DFT results

Crystal & Symmetry & Case & Theory & Remark & Result & lab value \\
\hline
CrCoNi$_2$B$_4$ & Pm & +1.5% biaxial strain in the (001) plane, other dimensions held & MACE-MPA-0 (machine-learned potential) & - & strain energy per atom 6.344 meV per atom; mean biaxial stress (tension positive) 8.118 GPa & - \\
hexagonal chromium disilicide & - & - & rSCAN & - & electron effective mass m* 0.89 m₀ & electron mass 7 m_e (C40, density-of-states, approximate) \\
Pt$_5$PdGe$_2$Si & Amm2 & +1.5% uniaxial strain along [010] & r2SCAN & - & DOS within ~0.2 eV of E$_F$ 0.211 states/eV per atom; strain energy per atom 1.151 meV per atom; applied uniaxial stress (σ > 0 for tension) 1.712 GPa & - \\
In$_5$Cl$_9$ & R$\bar{3}$c & - & PBEsol & - & cell length a 12.24 Å; cell parameter along the c axis 17.40 Å; density ρ 3.943 g cm⁻³; mean nearest-neighbour distance 2.651 Å; minimum first-shell distance around In 2.426 Å; first-shell In bond distance (max.) 3.396 Å & a = 12.343, c = 17.831 Å (diffraction) \\
Co$_3$Cu$_3$Ni$_2$ & Pmm2 & - & LAK & - & theoretical band gap E$_g$ 0.00 eV & - \\
ordered CdS$_{0.2}$Se$_{0.8}$ & R3m & - & PBEsol & - & electron effective mass m* 0.06 m₀ & - \\
In$_2$SbCl & Pmn2$_1$ & +1% uniaxial strain along [010] & PET-OMat-S (machine-learned potential) & without LO-TO splitting & highest optical phonon frequency at Γ 200 cm^-1 & - \\
ordered InSe$_{0.5}$S$_{0.5}$ & R3m & - & HSE06 & - & theoretical E$_g$^dir 1.227 eV & - \\
rock-salt ZrC & Fm-3m & at 5 GPa & LDA & - & atomic volume 12.3 Å3/atom & ZrC (Fm-3m) at ambient pressure: volume 12.98 Å³/atom (298 K, diffraction) \\
ordered Sc$_{0.25}$Al$_{0.75}$N & P3m1 & - & GW (G0W0 from PBEsol) & - & theoretical band gap E$_g$ 4.44 eV & - \\
In$_2$GaAlN$_4$ & Aem2 & - & GFN1-xTB (tight binding) & - & E − E(I$\bar{4}$ ordering) 8.064 meV per atom & - \\
MoIrGe$_2$ & P2$_1$ & -1.6% biaxial strain in the (001) plane & PW91 & - & DOS within ~0.2 eV of E$_F$ 0.612 states/eV per atom & - \\